First-principles data

MnMo7S16 in Amm2 was studied in r2SCAN+rVV10, where its calculated energy band gap equals 0.0 eV.

Within RPBE, Zr₅C₄ in P-1, No. 2 (slab: large) is found to have a RPBE ΔE_ads(*H) of -0.92 eV.

The (001) surface of La4AuGe3 in Pmm2 was studied in r²SCAN, where its specific surface energy equals 0.7 J m-2.

The (0001) surface of Ca2IrSi in R3m was studied in RPBE, where its ΔE_ads(CO) at the RPBE level equals -0.90 eV.

Within HSE06, InAlO₃ in P6₃/mmc, No. 194 (remark: without LO-TO splitting) is found to have a highest optical phonon frequency at Γ of 790 cm⁻¹.

A (111)-oriented surface of Zr₄TaAl₃ in I4/mcm, No. 140 was studied in PBEsol, where its work function Φ equals 4.0 eV.

Ta4GaSi in P4/mcc was studied in r²SCAN, where its B_0 equals 214 GPa.

Ge₂₆SiTe₂₇ in Fm-3m, No. 225 (treated as non-magnetic) was studied in HSEsol, where its ρ equals 6.36 g/cm3.

Within PBEsol, Ti3P-type Ta₃Ge is found to have an E_f of -0.3 eV/atom.

In experiments on Sr3Cu2Sc2O5S2 (I4/mmm), the optical gap is 3.1 eV (at an unstated temperature) and the band gap is 3.14 eV (undoped). Sr₃Cu₂Sc₂O₅S₂ in I4/mmm, No. 139 was studied in HSE06, where its calculated direct band gap equals 3.05 eV, its calculated electronic band gap E_g with SOC included equals 3.04 eV, its ρ equals 4.81 g/cm3 and its decomposition energy (negative if stable) equals 25 meV per atom.

Within HSE06, as a correction to r2SCAN+rVV10, the (001) surface of CuNb3O8 in P21/c is found to have a HSE06-calculated ionization energy (IE) of 7.32 eV and an E_vac − E_CBM (HSE06, most stable face) of 5.57 eV.

Within r2SCAN+rVV10, Ta₄Pd₃Te₁₆ in C2/m, No. 12 is found to have a B_0 of 36 GPa.

trirutile Cr₂TeO₆ was studied in HSE06, where its calculated direct band gap equals 3.63 eV, its ρ equals 5.85 g/cm3 and its decomposition energy (negative if stable) equals -129 meV per atom.

Cd₃BeTe₄ in P-43m, No. 215 was studied in DD-r2SCANH with spin-orbit coupling, where its calculated energy band gap equals 2.1 eV.

Y₂Fe₁₄Ga₃C₂ in C2/m, No. 12 was studied in r²SCAN, where its calculated energy band gap equals 0.0 eV.

Ti₂GeSi in P2₁/m, No. 11 was studied in r²SCAN, where its average vacancy-set energy equals 1.95 eV.